Q: What does LDA give for bct silicon in I4/mmm, No. 139 (+1.5% uniaxial strain parallel to [001])?
A: The mean atomic volume is 21 Å³ per atom.
Measurements on unstrained Si (Fd-3m) find a volume of 20.02 Å³/atom (298 K, diffraction).

Q: What does PBEsol give for rock-salt gallium(III) phosphide in Fm-3m, No. 225?
A: The mean atomic volume is 16 Å³ per atom.
Measurements on GaP (F-43m) find a volume of 20.24 Å³/atom (diffraction).

Task: estimate the PET-MAD-S 1.6 (machine-learned potential) result for TiMoCAs in P63mc.
Answer: mean atomic volume 13 Å³ per atom

Task: estimate the PBEsol result for orthorhombic BaCaZnSb2 in Cmc2_1, No. 36.
Answer: mean atomic volume 30 Å³ per atom

Task: estimate the LDA result for tetragonal TaPd2Al in P4/mmm, No. 123 (+1% biaxial strain parallel to (001)).
Answer: mean atomic volume 15 Å³ per atom

Task: estimate the BLYP result for hexagonal BaCu2Al3 in P6/mmm, No. 191.
Answer: mean atomic volume 21 Å³ per atom

Task: estimate the PET-OMAD-S (machine-learned potential) result for tetragonal Al2BAs3 in I-4m2, No. 119.
Answer: mean atomic volume 20 Å³ per atom

Q: What does PBEsol give for body-centered cubic metallic lithium?
A: The mean atomic volume is 20 Å³ per atom.
In experiments on it, the volume is 21.05 Å³/atom (20 K, diffraction).

Task: estimate the HISS result for Rb2MgGeTe4 in I-42m.
Answer: mean atomic volume 36 Å³ per atom

Q: What does MACE-MPA-0+D3(BJ) (machine-learned potential) give for monoclinic CsRbCdBe2O4 in Cm, No. 8?
A: The mean atomic volume is 14 Å³ per atom.

Task: estimate the HSE06 result for tetragonal ZrTa2Ru in P4mm, No. 99.
Answer: mean atomic volume 18 Å³ per atom

Q: What does HSE06+D3 give for HfSe2 in R-3m (at 2 GPa)?
A: The mean atomic volume is 24 Å³ per atom.

Q: What does HSE06 give for tetragonal Ca3AlN3 in P4/mmm, No. 123 (+1% uniaxial strain parallel to [001])?
A: The mean atomic volume is 16 Å³ per atom.

Task: estimate the vdW-DF3-opt1 result for rock-salt thallous bromide.
Answer: mean atomic volume 35 Å³ per atom
In the lab, TlBr (Pm-3m) shows a volume of 31.52 Å³/atom (diffraction).

Q: What does LDA give for cubic K2NaSb in F-43m, No. 216?
A: The mean atomic volume is 30 Å³ per atom.

Task: estimate the HSE12s result for hexagonal tricopper silicide (Cu3Si) in P6_3/mmc, No. 194.
Answer: mean atomic volume 12 Å³ per atom

Q: What does PET-OMAD-S (machine-learned potential) give for Zr2AgZn6 in P6/mmm?
A: The mean atomic volume is 16 Å³ per atom.

Q: What does r²SCAN+D3(BJ) give for trigonal TlSiS3 in P-31m, No. 162?
A: The mean atomic volume is 23 Å³ per atom.

Q: What does r²SCAN+D3(BJ)-ATM give for Ti2CGe MAX phase in P63/mmc (+0.5% biaxial strain in the (10-10) plane)?
A: The mean atomic volume is 13 Å³ per atom.

Task: estimate the LDA result for rhombohedral Ga2Al3P2Sb3 in R3m, No. 160 (P = 3 GPa).
Answer: mean atomic volume 24 Å³ per atom

Q: What does PBEsol give for monoclinic LiSn in P2/m, No. 10?
A: The mean atomic volume is 20 Å³ per atom.
As measured, it has a volume of 20.53 Å³/atom (diffraction).

Q: What does r2SCAN give for Na2SrPbI6 in R3?
A: The mean atomic volume is 42 Å³ per atom.

Task: estimate the MACE-MPA-0 (machine-learned potential) result for monoclinic Sn5SiO12 in Cm, No. 8.
Answer: mean atomic volume 17 Å³ per atom

Task: estimate the r2SCAN result for tetragonal YCu4Ga2 in I4/mmm, No. 139.
Answer: mean atomic volume 15 Å³ per atom

Q: What does BLYP+D3(BJ) give for CaGaH5 in P21 (+1% biaxial strain in the (001) plane)?
A: The mean atomic volume is 10 Å³ per atom.

Task: estimate the PBEsol result for Ti3MoNi2 in P4/mmm.
Answer: mean atomic volume 14 Å³ per atom

Task: estimate the WC result for LiScNiSn in F-43m.
Answer: mean atomic volume 15 Å³ per atom

Q: What does r²SCAN+rVV10 give for tetragonal RbMgBi in P4/nmm, No. 129?
A: The mean atomic volume is 35 Å³ per atom.

Q: What does HSE12 give for monoclinic Cs4Ca2TeS3 in Cm, No. 8?
A: The mean atomic volume is 41 Å³ per atom.

Task: estimate the vdW-DF-C09 result for rhombohedral AlSbO3 in R3m, No. 160.
Answer: mean atomic volume 11 Å³ per atom

Q: What does PBEsol give for tetragonal CdTl2SiSe4 in I-42m, No. 121?
A: The mean atomic volume is 26 Å³ per atom.

Q: What does PBEsol give for La4Rh4PbSi3 in I4mm?
A: The mean atomic volume is 22 Å³ per atom.